Calculated properties

(10-10)-oriented ε-tantalum mononitride surface (P-62m, no. 189), 16.5-Å-thick slab
functional: PBEsol
DOS within ~0.2 eV of EF: 0.245 states/eV per atom

WIrO4 (Cmmm), (010) surface, 6.8 Å film
functional: WC
DOS within ~0.2 eV of EF: 0.889 states/eV per atom

TiMnSi2 (Pmn21, no. 31)
functional: PET-OMat-S (machine-learned potential)
bulk modulus: 148 GPa

B2 CoFe (Pm-3m)
functional: PBE
remark: doubtful
DOS within ~0.4 eV of EF: 0.641 states/eV per atom
spin polarisation of the electronic states near the Fermi level: -52.68 %

(110)-oriented FeCo3 surface (Pmmm, no. 47), 8.0-Å-thick slab
functional: MACE-MPA-0 (machine-learned potential)
surface energy σ: 2.1 J m-2

HfSiO4 (hafnium orthosilicate) (Cmmm, no. 65), (010)-oriented surface, 9.8-Å-thick slab
functional: HSE06@PBE
ionization energy: 8.1 eV

zinc-blende HgSe (F-43m), (110) surface, 20.0 Å film
functional: PBE
remark: doubtful: the gap is so narrow that the bands may be crossed or inverted
calculated minimum direct band gap: 0.030 eV
measured: bulk HgSe (F-43m): band gap 0.0 eV (zero-gap material)

zincblende zinc(II) sulfide
functional: PET-OMat-S+D3(BJ) (machine-learned potential)
V/N: 19 Å^3/atom
measured: volume 19.84 Å³/atom (diffraction)

Al2Cu (P-3m1, no. 164), Ag_{Cu} defect, 1-in-9 replacement
functional: LDA
remark: doubtful
DOS within ~0.4 eV of EF: 0.258 states/eV per atom

Pt4S4Se3Te (P1, no. 1), Se_{Pt}⁰ defect (next to 4 S and 2 Se), 24-atom supercell, referenced to the pure elements
functional: PBEsol
remark: doubtful: it includes the strain energy of another functional's geometry
energy of formation: 1.7 eV

(110)-oriented zincblende aluminium arsenide surface, 10.1-Å-thick slab
functional: PBE
ionization energy: 5.3 eV
measured: AlAs (F-43m): ionisation energy 6 eV

Cs2SnI6 (Fm-3m), (111) surface, 20.9 Å film
functional: PBE+D3
remark: doubtful: it includes the strain energy of another functional's geometry
surface energy σ: 0.2 J m-2

LiAg3Mg2C4O12 (P1)
functional: PBEsol
remark: doubtful
hole eff. mass (directional harmonic avg.): 6.235 m_0

CsInTe3 (P21/c), (010) surface, 13.3 Å film
functional: PBEsol
⟨dNN⟩: 2.993 Å
slab thickness between the outermost nuclei: 11.59 Å
shortest nearest-neighbor distance: 2.771 Å

MgMn3F8 (Immm, no. 71), O_{i}⁰ defect, 24-atom supercell
functional: PBEsol
remark: doubtful: differences from other cells or methods may come from unequal k-meshes, smearings or other settings
maximum local spin moment: 3.739 Bohr magnetons

Janus SnSSe, 2D sheet, 3L
functional: LDA
energy of cleavage: 0.3 J m-2

(10-10)-oriented alpha-hafnium metal surface, 8.2-Å-thick slab
functional: PBEsol
work function φ: 3.9 eV
measured: Hf (P63/mmc): work function 3.9 eV (commercially pure, 0.2-3% Zr)

GaAl3O6 (R3, no. 146), Vac_{Ga}⁰ defect, 40-atom supercell
functional: PBE
net spin magnetisation per cell: 3 Bohr magnetons
maximum local spin moment: 0.285 Bohr magnetons

GeBi2S2Te2 (R-3m), (10-11) surface, 3.5 Å film
functional: PBE
DOS within ~0.2 eV of EF: 0.320 states/eV per atom

Pt2Si (diplatinum silicide) (I4/mmm, no. 139)
functional: PET-OMAD-S (machine-learned potential)
remark: doubtful
V/N: 15 Å^3/atom
measured: volume 15.49 Å³/atom (diffraction)

(11-20)-oriented Al2CS surface (R3m, no. 160), 5.2-Å-thick slab
functional: PBE
CBM depth below vacuum: 4.3 eV

(110)-oriented MnCoNi2 surface (Pmmm, no. 47), 6.1-Å-thick slab
functional: PBEsol
remark: not the ground state; doubtful
surface energy σ: 2.0 J m-2

HfRe2 (P63/mmc), neutral Re-on-Hf antisite, 36-atom cell
functional: r²SCAN
DOS within ~0.4 eV of EF: 0.781 states/eV per atom

ZrTaC2 (P4/mmm, no. 123)
functional: PBE
DOS within ~0.2 eV of EF: 0.288 states/eV per atom
avg. Fermi velocity vF: 7.385 10⁵ m/s